HgPbS2 (R3m, no. 160) by optB88-vdW -> E_f -0.3 eV atom⁻¹
SnCdSe2 (P4mm, no. 99) by DFT (PBE) -> average v_F 4.127 10⁵ m/s
Sn3GeSSe7, sheet, +1% in-plane biaxial strain by SCAN (remark: doubtful) -> E_vac − E_CBM 5.5 eV
FeNd2O4 (I4/mmm, no. 139) by SevenNet-0 (machine-learned potential) -> bulk modulus K 140 GPa
FeGaO3 (R-3, no. 148), uniaxial [1-100] strain of -4.5% by PET-OMat-S (machine-learned potential) -> strain energy per atom 17.16 meV/atom, longitudinal stress in uniaxial tension (+) or compression (−) -12.04 GPa
AgAl (R-3m) by DFT (PBEsol) -> N(E) within ~0.2 eV of E_F 0.349 states/eV per atom, average v_F 9.087 10⁵ m/s, G_Hill 26.71 GPa, E_Hill 73.82 GPa, elastic stiffness c11 132.0 GPa, elastic stiffness c12 97.30 GPa
YSc2In2N5 (Immm), +1.6% biaxial strain in the (001) plane by r2SCAN meta-GGA -> static relative permittivity 61
L12 Ni3Fe (Pm-3m, no. 221) by SevenNet-0 (machine-learned potential) -> bulk modulus K 174 GPa
Pb4SeTe3 (R-3m), -3% uniaxial strain along [11-20] by rev-vdW-DF2 -> V/N 34 Å³/atom
Mo2BiTlO6 (Pmm2, no. 25), ε_biax = -3% in the (100) plane by r2SCAN+rVV10 -> N(E) within ~0.2 eV of E_F 0.267 states/eV per atom, direction-averaged in-plane stress σ_ip (positive for tension) -13.61 GPa
VGeSi (Fdd2), +1.5% uniaxial strain along [100] by DFT-LDA -> N(E) within ~0.2 eV of E_F 0.642 states/eV per atom
TiSi (Cmmm), started as Cmmm by DFT (PBEsol) -> V/N 14 Å³/atom
LaYS3 (P3m1) by HSE06@PBE -> theoretical smallest valence-to-conduction band gap at the same k-point 3.155 eV [experiment: LaYS3 (P21/m): band gap = 2.0 eV (at an unstated temperature)]
Ga2Al3YN6 (P3m1, no. 156) by DFT (PBEsol) -> theoretical smallest valence-to-conduction band gap at the same k-point 1.096 eV
Sn4SSe2Te (Pmmm, no. 47), applied [001]–[010] shear of +2.25% by DFT (PBEsol) -> strain energy per atom 0.619 meV/atom, shear stress component 0.329 GPa
Ga4Ti5 (P63/mcm, no. 193) by LDA (VWN) -> N(E) within ~0.4 eV of E_F 1.096 states/eV per atom